r²SCAN run on Ru₃Ti₈Si₅ (I422) (remark: the magnetic order is undecided) finished: maximum magnetic moment on an individual atom = 0.11 μ_B, saturation magnetization = 0.06 T, magnitude of the spin polarization at the Fermi level = 16 %, ferromagnetic stabilization energy relative to the lowest competing magnetic order = 2 meV per magnetic atom
r2SCAN+U run on Ag4Mn3O8 (P4332) (remark: the magnetic order is undecided) finished: maximum magnetic moment on an individual atom = 2.78 μ_B, saturation magnetization = 0.57 T
r2SCAN+rVV10 run on Cu₂F₅ (C2/c) finished: maximum magnetic moment on an individual atom = 0.97 μ_B, saturation magnetization = 0.00 T
r²SCAN run on lithium ytterbium oxide (C2/m) finished: maximum magnetic moment on an individual atom = 0.93 μ_B, ferromagnetic stabilization energy relative to the lowest competing magnetic order = -2 meV per magnetic atom; vs lab value: LiYbO2 (I41/amd): ordered moment 1.26 μB (for Yb, at 0.27 K, by neutron diffraction, on a polycrystal)
r²SCAN run on V₂La₂O₃Se₂ (I4/mmm) finished: maximum magnetic moment on an individual atom = 1.94 μ_B, saturation magnetization = 0.00 T, ferromagnetic stabilization energy relative to the lowest competing magnetic order = -369 meV per magnetic atom
r2SCAN+U+rVV10 run on PdFeOCl₃ (P2₁/m) finished: maximum magnetic moment on an individual atom = 3.88 μ_B, saturation magnetization = 0.00 T, ferromagnetic stabilization energy relative to the lowest competing magnetic order = -116 meV per magnetic atom
r2SCAN+U run on V₂Cl₅F (Fdd2) finished: maximum magnetic moment on an individual atom = 1.56 μ_B, saturation magnetization = 0.00 T, ferromagnetic stabilization energy relative to the lowest competing magnetic order = -3 meV per magnetic atom
r2SCAN+U run on Ni2ScMoO6 (P1) finished: maximum magnetic moment on an individual atom = 1.67 μ_B, saturation magnetization = 0.11 T, ferromagnetic stabilization energy relative to the lowest competing magnetic order = -27.2 meV per magnetic atom
r2SCAN+U run on Pb2FeVO6 (I4mm) finished: maximum magnetic moment on an individual atom = 3.70 μ_B, saturation magnetization = 0.00 T, ferromagnetic stabilization energy relative to the lowest competing magnetic order = -13.1 meV per magnetic atom
r2SCAN+U run on manganese pyroantimonate (P3₁21) (remark: the magnetic order is undecided) finished: maximum magnetic moment on an individual atom = 4.32 μ_B, saturation magnetization = 0.00 T, ferromagnetic stabilization energy relative to the lowest competing magnetic order = -7 meV per magnetic atom
PBE run on PtOsMn₂ (I4/mmm) finished: maximum magnetic moment on an individual atom = 2.78 μ_B, saturation magnetization = 0.00 T, magnitude of the spin polarization at the Fermi level = 0.0 %
r2SCAN+rVV10 run on Eu₃PI₃ (Cc) finished: maximum magnetic moment on an individual atom = 6.91 μ_B, saturation magnetization = 1.05 T, ferromagnetic stabilization energy relative to the lowest competing magnetic order = 3 meV per magnetic atom